With DFT (PBEsol), we obtain for Bi$_2$ScAlO$_6$ (C2/m) an avg. NN distance at the Sc site (6 neighbors) of 2.027 Å.
Calculations on SnTi3CGe3 (Cm) with DFT (r2SCAN) yield an E$_{form}$ of -0.10 eV per atom.
With PBE+D3(BJ), we obtain for Sr2CuO2I2 (I4/mmm) (-0.8% uniaxial strain along [110]) a lattice constant a of 4.021 Å, a c-axis lattice parameter of 19.63 Å, a mass density of 5.490 g/cm3, a mean nearest-neighbor separation of 2.555 Å, a min. I–1NN distance of 3.316 Å and a distance from I to its farthest first-shell neighbor of 3.395 Å. Experiment gives unstrained Sr2CuO2I2 (K2NiF4 type, I4/mmm) a = 4.03 Å.
With DFT (r2SCAN), we obtain for YSc$_2$N$_3$ (P-3m1) a directional harmonic mean hole mass ⟨1/m$_h$*⟩⁻¹ of 0.363 m_0.
With GFN1-xTB (tight binding), we obtain for In$_4$NPAs$_2$ (R3m) a volume of 24.6 A^3/atom.
With DFT (PBEsol), we obtain for Pb$_2$CoCdO$_4$ (P4/mmm) (remark: doubtful) a mass density of 8.909 g/cm3, a mean nearest-neighbor separation of 2.142 Å, a c-axis lattice parameter of 8.365 Å and an avg. NN distance at the Cd site (2 neighbors) of 2.094 Å.
Calculations on ordered SnS$_{0.25}$Se$_{0.25}$Te$_{1.5}$ (Pm) with hybrid DFT (HSE06) (remark: doubtful: the cells may differ in a second way, such as a distortion that only some of them made, so their differences needn't come from the stated change) yield a calculated band-gap energy of 0.00 eV.
With DFT (PBE), we obtain for ZrTaSi$_2$ (Amm2) a volume of 16.9 A^3/atom.
Calculations on CoNiSi4 (P4/nmm) (+3.6% shear strain between [001] and [100]) with DFT (PBEsol) yield a mean nearest-neighbor separation of 2.283 Å, a min. Ni–1NN distance of 2.290 Å and a distance from Ni to its farthest first-shell neighbor of 2.376 Å.
With DFT (PBE), we obtain for ordered Hf$_{0.25}$Zr$_{0.75}$O$_2$ (C2/c) (remark: doubtful) a directional harmonic mean hole mass ⟨1/m$_h$*⟩⁻¹ of 1.298 m_0.
Calculations on AuIn$_4$ (Ccce) (+2% (010) biaxial strain) with vdW-DF2 (remark: doubtful) yield an E$_{strain}$ of 2.837 meV atom⁻¹.
With hybrid DFT (HSE06), we obtain for VTiNbO6 (Cm) (+3% biaxial strain in the (001) plane) a net magnetic moment μ of 0.22 μ_B/atom.
With DFT (PBEsol), we obtain for Ga$_2$AlP$_2$As (Imm2) an E$_{form}$ of -0.42 eV per atom.
Calculations on MgGa$_2$As$_2$ (R-3m) with PET-MAD-S 1.6 (machine-learned potential) yield an elastic stiffness constant C$_{44}$ of 31.63 GPa.
With PET-OMat-S (machine-learned potential), we obtain for HfTa$_2$Fe (P4/mmm) an E$_{form}$ of -0.02 eV per atom.
With DFT (PBE), we obtain for TaWMo2P4 (Pmm2) (-1.6% biaxial strain in the (001) plane) a volume of 14.6 A^3/atom.
With DFT (PBEsol), we obtain for wurtzite Si$_{0.5}$Ge$_{0.5}$ (P6$_3$mc) a bulk modulus B of 82 GPa.
Calculations on Nb$_2$PtCu (P4/mmm) with SevenNet-l3i5 (machine-learned potential) yield a bulk modulus B of 177 GPa.
With DFT (PBEsol), we obtain for ordered In$_{0.5}$Al$_{0.5}$N (P3m1) (+3% [0001] uniaxial strain) a volume of 13.1 A^3/atom.
With rev-vdW-DF2, we obtain for WMoTe4 (Pm) an electronic DOS in a window of about ±0.4 eV centered on the Fermi energy of 0.316 states/eV per atom.
Calculations on W2MoS4Se2 (P3m1) (-2% uniaxial strain along [0001]) with PBE+D3(BJ) yield a lattice constant a of 3.202 Å, a c-axis lattice parameter of 18.05 Å, a mass density of 7.771 g/cm3, a mean nearest-neighbor separation of 2.434 Å, a min. Se–1NN distance of 2.525 Å and a distance from Se to its farthest first-shell neighbor of 2.527 Å.
With r2SCAN+rVV10, we obtain for hexagonal CdTe (P6$_3$mc) (+0.8% (0001) biaxial strain) a calculated band-gap energy of 1.21 eV. In experiments on CdTe (wurtzite, P63mc), the band gap is 1.53 eV (nanostructure, micro-photoluminescence).
With TPSS, we obtain for GdCuInO4 (I4mm) a net magnetic moment μ of 0.99 μ_B/atom.
Calculations on L12 Fe$_3$Pt with PET-OMat-S (machine-learned potential) yield a longitudinal sound velocity v$_l$ (polycrystalline) of 4.005 km s⁻¹, a polycrystalline shear wave velocity of 1.834 km s⁻¹ and a Debye characteristic temperature from elastic data of 261.3 K.
With DFT (r2SCAN), we obtain for Ag (Im-3m) a mass density of 10.27 g/cm3, a mean nearest-neighbor separation of 2.830 Å, a lattice constant a of 3.267 Å and an avg. NN distance at the Ag site (8 neighbors) of 2.830 Å. Experimentally, Ag (Fm-3m) has a density of 10.5 g/cm³ (bulk).
Calculations on ordered Ba$_{0.5}$Ca$_{0.5}$HfO$_3$ (I-42m) with DFT (r2SCAN) yield an E$_{form}$ of -3.70 eV per atom.
Calculations on Al$_3$B$_5$N$_8$ (Pmm2) with HSE06@PBE yield a calculated min. direct gap of 4.144 eV.
With SevenNet-l3i5 (machine-learned potential), we obtain for ordered In$_{0.5}$Ga$_{0.5}$AlO$_3$ (R3) (R3 chemical order, 62% hetero-pairs) a ΔE relative to the R3 ordered structure (25% unlike pairs) of 9.209 meV atom⁻¹.
Calculations on ordered Ga$_{0.2}$Al$_{0.8}$As (Cm) (uniaxial [001] strain of -3%, laterally clamped) with DFT (r2SCAN) yield a mean nearest-neighbor separation of 2.415 Å, a min. As–1NN distance of 2.413 Å and a distance from As to its farthest first-shell neighbor of 2.443 Å.
Calculations on CsBiSeTe (Pmm2) with DFT (PBEsol) yield a volume of 50.3 A^3/atom.
Calculations on VCuCl2F (P2/m) with PET-OMat-S (machine-learned potential) (remark: not the ground state) yield a frequency of the lowest Γ-point optical mode (negative values denote imaginary frequencies) of 36.85 cm⁻¹.
Calculations on altaite (PbTe) (+1% [001] uniaxial strain) with GFN1-xTB (tight binding) yield an E$_{strain}$ of 2.936 meV atom⁻¹ and a uniaxial stress (tension positive) of 3.037 GPa.